Compound  Space group  Functional  Remark  E_f [eV per atom]  expt.
BaPdAg2  R-3m  DFT (LDA)  doubtful: it includes the strain energy of another functional's geometry  -0.18  -
Pt5Al3  Cmmm  r2SCAN+SOC  doubtful: it includes the strain energy of another functional's geometry  -0.92  Pt5Al3 (Pbam): formation enthalpy -704 kJ/mol, or -0.9121 eV/atom (quoted from the de Boer and Pretorius compilations)
LaNiCuSi  P63mc  DFT-PBEsol  -  -0.54  -
ordered In0.2Al0.8Sb0.2As0.8  R3m  vdW-DF3-opt1  -  -0.35  -